Calculated properties

Q: What does PBEsol give for Cs₂U₂O₇ (space group No. 12)?
A: The lowest optical phonon at the zone centre (negative if imaginary) is 39.50 cm⁻¹, the mean electronic relative permittivity is 4.071 and the long-wavelength refractive index (mean over directions) is 2.018.

Task: estimate the r2SCAN result for KLiPb₂S₃ (space group No. 8).
Answer: energy of formation -0.95 eV per atom

Task: estimate the HSE06 result for MoCo₃NiSi₇ (space group No. 25).
Answer: computed band gap 0.00 eV

Task: estimate the BEEF-vdW result for Mn5CoIn6 (space group Immm) (remark: doubtful: it includes the strain energy of another functional's geometry).
Answer: energy of formation 0.21 eV per atom

Task: estimate the r2SCAN result for Ca₃N₂ (space group No. 167).
Answer: elastic constant C33 122.6 GPa, elastic constant C44 41.10 GPa, Poisson's ratio (Hill average) 0.273, longitudinal speed of sound in a polycrystal 6.989 km/s, transverse speed of sound in a polycrystal 3.906 km/s and elastic Debye temperature 491.7 K

Q: What does PBEsol give for CsInVCl₆ (space group No. 149) (spins up-down-up-down)?
A: The largest spin moment on one atom is 2.458 μB and the energy relative to the parallel start is 0.002 meV per V atom.

Task: estimate the HSE06 result for TaMo4S6Se4 (space group P3m1) (remark: doubtful: it includes the strain energy of another functional's geometry).
Answer: energy of formation -0.60 eV per atom

Task: estimate the HSE06 result for SnZnSSe (space group No. 156).
Answer: computed band gap 1.46 eV

Task: estimate the PET-OMat-S (machine-learned potential) result for Pb₃ZnSSe₃ (space group No. 38) (at 1 GPa).
Answer: volume 28.1 Å³ per atom

Task: estimate the r2SCAN result for V₅Si (space group No. 65) (+2% biaxial strain in the (001) plane).
Answer: volume 13.3 Å³ per atom

Task: estimate the r2SCAN result for Cd₃SSe₂ (space group No. 156).
Answer: lattice constant a 4.278 Å, lattice constant c 20.98 Å, density 5.264 g/cm³ and mean distance to the nearest neighbour 2.606 Å

Task: estimate the PET-OMAD-S+D3(BJ) (machine-learned potential) result for AlGaS3 (space group R3m).
Answer: lowest optical phonon at the zone centre (negative if imaginary) -125.8 cm⁻¹

Task: estimate the TASK result for CdAl₄Sb₄Se (space group No. 160) (-1.2% uniaxial strain along [11-20]).
Answer: hole mass (harmonic mean over directions) 0.276 m_e

Q: What does r2SCAN+D3(BJ) give for TeAsBr (space group P3m1) (on the lattice of TeAsI)?
A: The computed smallest direct gap is 1.342 eV.

Q: What does r2SCAN give for TiNbRu2Co2 (space group Imm2)?
A: The volume is 13.7 Å³ per atom.

Q: What does DD-r2SCANH give for Sr2Ca2AsBiO (space group I4mm) (on the lattice of Sr2Ca2SbBiO)?
A: The computed smallest direct gap is 1.897 eV.

Q: What does r2SCAN give for Mn₂IrRu₂PtAl₂ (space group No. 115) (on the lattice of Mn2IrCo2PtAl2)?
A: The mean distance to the nearest neighbour is 2.558 Å and the mean distance from the Ru site to its 8 nearest neighbours is 2.563 Å.

Task: estimate the r2SCAN+rVV10 result for VTi3Te8 (space group R-3m) (remark: doubtful: it includes the strain energy of another functional's geometry).
Answer: energy of formation -0.72 eV per atom

Q: What does LAK give for ordered Cs₀.₅Rb₀.₅VN₂ (space group No. 216) (remark: doubtful: it includes the strain energy of another functional's geometry)?
A: The energy of formation is -0.97 eV per atom.

Task: estimate the HSE06 result for Sr₂Pd₃Ag₄ (space group No. 69).
Answer: density of states within about 0.2 eV of the Fermi level 0.229 states/eV per atom

Task: estimate the PBEsol result for Zr3SiAs (space group Cmcm).
Answer: density of states within about 0.2 eV of the Fermi level 0.726 states/eV per atom, shear modulus (Hill average) 42.74 GPa, Young's modulus (Hill average) 114.9 GPa, Poisson's ratio (Hill average) 0.344, longitudinal speed of sound in a polycrystal 5.402 km/s and transverse speed of sound in a polycrystal 2.633 km/s

Task: estimate the optPBE-vdW result for SnCd₄Se₄Te (space group No. 160).
Answer: volume 25.8 Å³ per atom

Q: What does r2SCANh give for SrLaBiZrO₆ (space group No. 146)?
A: The computed band gap is 4.53 eV.

Task: estimate the PBEsol+DMFT result for IrCo₄ (space group No. 12) (-2.4% uniaxial strain along [100], other dimensions held).
Answer: largest lasting moment of a d shell in the paramagnet 0.569 μB, largest instantaneous moment of a d shell 1.568 μB and mass enhancement of the quasiparticles 1.812

Q: What does LDA give for Au₁₂Zn₃Sn (space group No. 123)?
A: The density of states within about 0.4 eV of the Fermi level is 0.337 states/eV per atom.

Q: What does MACE-MPA-0 (machine-learned potential) give for PtTeSe (space group P-3m1) (remark: doubtful: it includes the strain energy of another functional's geometry)?
A: The energy of formation is -0.38 eV per atom.

Q: What does HSE06+D3 give for C₁₈H₁₀F₆ (space group No. 2)?
A: The computed smallest direct gap is 2.224 eV.

Task: estimate the DD-RSH-CAM result for coesite (SiO2) (space group C2/c).
Answer: computed smallest direct gap 10.59 eV
Experiment gives SiO2 (P42/mnm) an optical gap of 8.75 eV (single crystal, 290 K, optical absorption threshold).

Q: What does LDA give for Sr₂RhCdN (space group No. 123) (-2% uniaxial strain along [001])?
A: The density of states within about 0.2 eV of the Fermi level is 0.372 states/eV per atom, the energy relative to the unstrained cell is 7.737 meV/atom and the uniaxial stress, positive in tension is -5.792 GPa.

Q: What does Stillinger-Weber (force field) give for ordered Cd₀.₆Hg₀.₄S₀.₂Se₀.₈ (space group No. 160) (+2% uniaxial strain along [0001])?
A: The energy relative to the unstrained cell is 2.681 meV/atom and the uniaxial stress, positive in tension is 1.583 GPa.

Task: estimate the PET-OMat-S (machine-learned potential) result for Ga₂AlP₃ (space group No. 22).
Answer: energy of formation -0.01 eV per atom

Task: estimate the r2SCAN result for NaCaLuF6 (space group P3).
Answer: volume 11.8 Å³ per atom